Calculations on BaSi2O5 [Cmc21] with DFT (PBE) yield a V/N of 16.2 A^3/atom. In experiments on BaSi2O5 (Pnma), the volume is 15.05 Å³/atom (diffraction).
With DFT (r2SCAN), we obtain for LuOBr [Pmmn] a V/N of 23.4 A^3/atom. Experimentally, LuOBr (P4/nmm) has a volume of 19.73 Å³/atom (293 K, diffraction).
Calculations on ZnSnN2 [Pm] with DFT (r2SCAN) yield a V/N of 13.5 A^3/atom.
With DFT (PBE), we obtain for CrSi2 [C2/c] a V/N of 11.9 A^3/atom. As measured, CrSi2 (P6422) has a volume of 12.02 Å³/atom (diffraction).
Calculations on Tm3Ni7B2 [R-3m] with DFT (PBE) yield a V/N of 13.1 A^3/atom.
Calculations on BeBrF [P-62m] with r2SCAN+rVV10 yield a V/N of 19.0 A^3/atom.
With DFT (r2SCAN), we obtain for Ca2Pd2Cd [Immm] a V/N of 22.6 A^3/atom.
Calculations on Mg3WN4 [I4/mmm] with hybrid DFT (HSE06) yield a V/N of 9.8 A^3/atom.
With DFT (r2SCAN), we obtain for Sr2RhH5 [P4/nmm] a V/N of 13.8 A^3/atom.
With r2SCAN+rVV10, we obtain for Mn2CrHf2N5 [R3m] a V/N of 11.5 A^3/atom.
With DFT (r2SCAN), we obtain for LiAgO2 [Cmme] a V/N of 11.3 A^3/atom.
With DFT (r2SCAN), we obtain for La7CoN2 [P-3m1] a V/N of 28.6 A^3/atom.
With r2SCAN+U, we obtain for Fe8Si3O16 [P1] a V/N of 10.8 A^3/atom.
Calculations on SrMgN2 [P63/mmc] with DFT (r2SCAN) yield a V/N of 13.7 A^3/atom.
With DFT (r2SCAN), we obtain for NbMnRh2 [Fm-3m] a V/N of 15.1 A^3/atom.
Calculations on matlockite-type BaIF [P4/nmm] with PBE0 yield a V/N of 29.6 A^3/atom. In the lab, it shows a volume of 28.74 Å³/atom (diffraction).
With DFT-LDA, we obtain for NiAs-type MoN [P63/mmc] a V/N of 9.6 A^3/atom. Experimentally, MoN (P63mc) has a volume of 10.01 Å³/atom (diffraction).
With DFT (r2SCAN), we obtain for Na2FeO3 [C2/m] a V/N of 10.8 A^3/atom.
With r2SCAN+U, we obtain for Na6Mn2Cl11 [P-1] a V/N of 23.9 A^3/atom.
With DFT (r2SCAN), we obtain for Ni2ZnSi [P21/m] a V/N of 11.6 A^3/atom.
With DFT (PBE), we obtain for Cs2MgTiSe4 [Fddd] a V/N of 37.8 A^3/atom.
With PBE0, we obtain for CsHfF5 [P4/mmm] a V/N of 22.4 A^3/atom.
With DFT (r2SCAN), we obtain for Na2ZrCl6 [Pnnm] a V/N of 26.2 A^3/atom.
With r2SCAN+U, we obtain for K8Ge3V13O40 [P1] a V/N of 14.4 A^3/atom.
Calculations on Ra2AlNbO6 [Fm-3m] with r2SCANh yield a V/N of 13.2 A^3/atom.
With DFT (r2SCAN), we obtain for BaLuHgF7 [I4mm] a V/N of 14.0 A^3/atom.
With DFT (r2SCAN), we obtain for KNbO3 [Ima2] a V/N of 15.6 A^3/atom. Experimentally, KNbO3 (P4mm) has a volume of 12.98 Å³/atom (diffraction).
With DFT (r2SCAN), we obtain for ZrMnFe [P-3m1] a V/N of 15.5 A^3/atom.
With DFT (r2SCAN), we obtain for ThRh3B [Pm-3m] a V/N of 15.4 A^3/atom.
With r2SCAN+rVV10, we obtain for Ta5As3Te4 [R3m] a V/N of 22.0 A^3/atom.
Calculations on KAsF6 [R-3] with DFT (r2SCAN) yield a V/N of 13.8 A^3/atom. As measured, it has a volume of 14.17 Å³/atom (291 K, diffraction).
With DFT (r2SCAN), we obtain for CsK2CuO2 [P42/m] a V/N of 23.3 A^3/atom.